Calculations on cubic NbTiAgBaO<sub>6</sub> (F-43m, no. 216) with HSE yield a computed E<sub>g</sub> of 2.83 eV.
With r²SCAN, we obtain for KCaMoReO8 (P2/c) a computed E<sub>g</sub> of 3.43 eV.
Calculations on orthorhombic InZnKAs<sub>2</sub> (Pnma, no. 62) with HSE06+D3 yield a computed E<sub>g</sub> of 0.90 eV.
With HSE, we obtain for rhombohedral Mo<sub>2</sub>BaK<sub>2</sub>O<sub>8</sub> (R-3m, no. 166) a computed E<sub>g</sub> of 5.96 eV.
Calculations on monoclinic Zn<sub>3</sub>MgSb<sub>4</sub> (P2<sub>1</sub>, no. 4) with HSE yield a computed E<sub>g</sub> of 0.73 eV.
Calculations on tetragonal Al<sub>2</sub>ZnGeN<sub>4</sub> (I-42m, no. 121) with HSE yield a computed E<sub>g</sub> of 4.25 eV.
With r2SCAN+U, we obtain for monoclinic Ti<sub>3</sub>CrCu<sub>3</sub>HoO<sub>12</sub> (P2/c, no. 13) (remark: 4f levels left out) a computed E<sub>g</sub> of 1.40 eV.
Calculations on hexagonal ZrZnLa<sub>3</sub>Se<sub>7</sub> (P6<sub>3</sub>, no. 173) with HSE yield a computed E<sub>g</sub> of 0.00 eV.
Calculations on Sr2La2MgO4(O2)2 (C2/c) with HSE yield a computed E<sub>g</sub> of 4.37 eV.
Calculations on orthorhombic LiSbO<sub>3</sub> (Pnna, no. 52) with HSE yield a computed E<sub>g</sub> of 4.28 eV.
Calculations on tetragonal MgTe (P4/nmm, no. 129) with HSE yield a computed E<sub>g</sub> of 2.46 eV. Experimentally, MgTe (F-43m) has a band gap of 3.5 eV (quoted in the Experimental column of Table 1).
Calculations on tetragonal In<sub>5</sub>Ta<sub>5</sub>O<sub>4</sub>CN<sub>2</sub>F<sub>20</sub> (P4/nmm, no. 129) with HSE yield a computed E<sub>g</sub> of 3.95 eV.
With GW (G0W0 from r2SCAN), we obtain for rhombohedral YAl<sub>3</sub>B<sub>3</sub>O<sub>12</sub>H<sub>3</sub> (R3, no. 146) (start: r²SCAN) a computed E<sub>g</sub> of 9.32 eV.
With r2SCAN+rVV10, we obtain for orthorhombic ScLaTe<sub>6</sub> (Pmmn, no. 59) a computed E<sub>g</sub> of 0.00 eV.
Calculations on monoclinic V<sub>2</sub>HfO<sub>6</sub> (C2/m, no. 12) with r2SCAN+U yield a computed E<sub>g</sub> of 1.41 eV.
Calculations on tetragonal Ga<sub>2</sub>ZnIr<sub>2</sub>OsGe<sub>2</sub> (P-4n2, no. 118) with r²SCAN yield a computed E<sub>g</sub> of 0.00 eV.